1. Co5Pd3Si2Ge2 in Pmm2, at 1.5 GPa: PBE d_max from Co to its first coordination shell 2.817 angstrom, ΔV/V0 -0.814 %
2. Fe2Co2PtAu3 in P4mm, on the lattice of Fe2Co2PtNi3: PBE magnetic moment per atom 1.11 μ_B/atom
3. SiGe in Imm2, -2.25% biaxial strain in the (100) plane, other dimensions held: PBEsol (remark: without LO-TO splitting) highest phonon wavenumber at q = 0 (without LO–TO splitting) 512 cm⁻¹ [measured: Si0.5Ge0.5 (diamond-type random alloy, Fd-3m): highest zone-centre phonon = 490 cm⁻¹ (film, 300 K, Raman scattering)]
4. ZrNb5C6 in C2/m: r²SCAN average DOS within approximately ±0.4 eV of the Fermi level 0.338 states/eV per atom
5. Bi2InSbTe6, 2D form: optB88-vdW (remark: doubtful) valence band maximum below the vacuum level 5.25 eV
6. LiAgFeTe2 in C2/m, at 6 GPa: PBEsol (remark: not the ground state) lattice parameter a 7.194 angstrom, c lattice constant 5.227 angstrom, crystallographic density Dx 6.443 g/cm³, mean nearest-neighbor separation 2.613 angstrom, shortest Li–neighbor distance in the first coordination shell 2.613 angstrom, d_max from Li to its first coordination shell 2.613 angstrom
7. Ba4Hf3ZrS12 in P-1, -1% uniaxial strain along [001]: r²SCAN (remark: doubtful) hole conductivity effective mass (directional harmonic mean) 0.432 m_e
8. Li2FeCoO4 in R-3m: PBEsol (remark: doubtful: the cells may be in different spin or electronic states, so their differences needn't come from the stated change) magnetic moment per atom 0.12 μ_B/atom
9. Si2GeO6 in C222, +2% biaxial strain in the (010) plane: mBJ calculated bandgap 7.19 eV
10. LaIr3 in R-3m, -1.6% biaxial strain in the (0001) plane: PET-MAD-S 1.6 (machine-learned potential) mean atomic volume 18.3 Å3/atom
11. In3Ge2 in C2/m, on the lattice of In3Sn2: PBE mean nearest-neighbor separation 3.125 angstrom, average distance from the Ge site to its 12 nearest neighbors 3.440 angstrom
12. PdCoOS in R3m: SevenNet-l3i5 (machine-learned potential) lowest zone-center optical phonon frequency (negative if imaginary) 69.76 cm⁻¹
13. chalcopyrite LiInTe2: r2SCAN+D3(BJ) C33 40.81 GPa, C44 17.52 GPa, Poisson's ratio from the Hill-averaged bulk and shear moduli 0.315, longitudinal sound velocity vl (polycrystalline) 3.024 km/s, vt (polycrystal) 1.572 km/s, θD from elastic constants 164.1 K
14. ordered PbS0.2Se0.8 in Immm, +1.2% uniaxial strain along [001]: r²SCAN d_max from S to its first coordination shell 3.070 angstrom, average lateral strain -0.374 %
15. InGaAl2O6 in R3: SCAN CBM effective mass 0.33 m_e
16. MnSe2O6 in P2_1/c, +3% uniaxial strain along [001], other dimensions held: r²SCAN (remark: doubtful) CBM effective mass 1.15 m_e
17. Au3Ag2 in P-3m1: SevenNet-0 (machine-learned potential) E_form 0.07 eV per atom
18. PbZnTe2 in P6_3mc: r2SCAN+rVV10 (remark: without LO-TO splitting) highest phonon wavenumber at q = 0 (without LO–TO splitting) 189 cm⁻¹
19. CuSe in P4/nmm: PBEsol+D3(BJ) (remark: doubtful: it includes the strain energy of another functional's geometry) E_form -0.02 eV per atom [measured: CuSe (P63/mmc): formation enthalpy = -41 kJ/mol (298 K, thermochemical tables)]
20. Ga2AsSb in R3m, +4.5% uniaxial strain along [0001]: r2SCAN+rVV10 average DOS within approximately ±0.2 eV of the Fermi level 0.023 states/eV per atom
21. FeCoNi in P2/m, -0.8% uniaxial strain along [001]: WC magnetic moment per atom 1.63 μ_B/atom [measured: unstrained Fe0.3333Co0.3333Ni0.3333 (alloy, Fm-3m): saturation moment per atom = 1.7 μB (5 K, SQUID magnetometry)]
22. In2GaSbAs4 in I-4: PBE+D3(BJ) (remark: doubtful: it includes the strain energy of another functional's geometry) E_form 0.02 eV per atom
23. ordered Hf0.5Zr0.5Se2, 2D form, +2% uniaxial strain along a shortest lattice vector: HSE06 calculated minimum direct energy gap 1.099 eV
24. ZnSiN2 in R3m, +0.8% biaxial strain in the (0001) plane: HSE06@PBE calculated bandgap 2.11 eV